At the PET-OMat-S (machine-learned potential) level, Nb6MnTl (space group #200) shows an atomic volume of 17.9 Å^3/atom.
At the PBEsol level, B2NP (space group #31) shows an atomic volume of 8.6 Å^3/atom.
At the PET-OMat-S (machine-learned potential) level, Pd2AgAuZn (space group Cmcm) shows an atomic volume of 16.0 Å^3/atom.
At the r2SCAN level, AlW8 (space group #139) shows an atomic volume of 15.8 Å^3/atom.
According to LDA, Cr4AlGa (space group Cmmm) has an atomic volume of 11.8 Å^3/atom.
At the HSE06 level, PtCuAl2 (space group #67) shows an atomic volume of 13.8 Å^3/atom.
According to SevenNet-0 (machine-learned potential), PtNiAl2 (space group #119) has an atomic volume of 13.5 Å^3/atom.
According to rev-vdW-DF2, Pd3SeS5 (space group #146) has an atomic volume of 17.6 Å^3/atom.
At the MACE-MPA-0 (machine-learned potential) level, Sr4Hf3O10 (space group #139) (under biaxial strain of +0.5% in the (110) plane) shows an atomic volume of 14.8 Å^3/atom.
At the PBEsol level, TaMo2W3Al2 (space group C2) shows an atomic volume of 15.4 Å^3/atom.
According to PBEsol, B2 CaO (at a pressure of 6 GPa) has an atomic volume of 11.6 Å^3/atom. As measured, CaO (Fm-3m) at ambient pressure has a volume of 13.92 Å³/atom (300 K, diffraction).
At the PET-OMat-S (machine-learned potential) level, Hf2Mn3Co (space group #166) shows an atomic volume of 13.9 Å^3/atom.
At the HSE06 level, PbSnO3 (space group #140) (under biaxial strain of +0.75% in the (001) plane) shows an atomic volume of 13.6 Å^3/atom. In the lab, unstrained PbSnO3 (Fd-3m) shows a volume of 15.39 Å³/atom (diffraction).
At the rev-vdW-DF2 level, LiYI4 (space group P-1) shows an atomic volume of 36.6 Å^3/atom.
At the PBEsol level, NaScS2 (space group R-3m) (+3% uniaxial strain along [11-20]) shows an atomic volume of 20.0 Å^3/atom.
At the r2SCAN level, ordered In4PbAs0.5P1.5 (space group #6) shows an atomic volume of 25.1 Å^3/atom.
According to WC, Ta4W5 (space group #164) has an atomic volume of 16.5 Å^3/atom.
According to r2SCAN, SiO2 (space group #230) has an atomic volume of 17.2 Å^3/atom. Experimentally, SiO2 (P3221) has a volume of 12.57 Å³/atom (diffraction).
At the r2SCAN level, ordered Hg0.5Zn0.5Se0.875Te0.125 (space group #156) shows an atomic volume of 26.8 Å^3/atom.
At the r2SCAN level, AlB3N2P2 (space group #25) shows an atomic volume of 11.8 Å^3/atom.
At the r2SCAN level, Cs2IrF5 (space group #123) shows an atomic volume of 22.1 Å^3/atom.
According to PBEsol, MgIrZn2O6 (space group #146) (at a pressure of 10 GPa) has an atomic volume of 9.9 Å^3/atom.
According to HSE06, CsKZnPb (space group #40) has an atomic volume of 42.3 Å^3/atom.
According to PBEsol, Ag2ZnSnS4 (space group #121) (at a pressure of 6 GPa) has an atomic volume of 20.6 Å^3/atom.
According to PBEsol, Ag2Se3 (space group #43) has an atomic volume of 23.9 Å^3/atom.
At the PBEsol level, NbMo2CrN4 (space group #156) (P3m1 atomic arrangement with 9% mixed pairs) shows an atomic volume of 9.5 Å^3/atom.
According to r2SCAN, LiLa2FeO6 (space group #148) (remark: not the ground state) has an atomic volume of 11.2 Å^3/atom.
At the HSE06 level, RbTlAg2Te2 (space group #164) shows an atomic volume of 32.9 Å^3/atom.
At the SevenNet-l3i5 (machine-learned potential) level, Zr3Ni4Ge4 (space group #71) (under biaxial strain of +2.4% in the (001) plane) shows an atomic volume of 15.7 Å^3/atom.
At the r²SCAN+D3(BJ) level, tetragonal CHN shows an atomic volume of 12.5 Å^3/atom.
According to PET-OMat-S (machine-learned potential), NpNi2Sn2 (space group #139) has an atomic volume of 20.0 Å^3/atom.
According to PBEsol, Y2InC (space group P63/mmc) has an atomic volume of 22.2 Å^3/atom.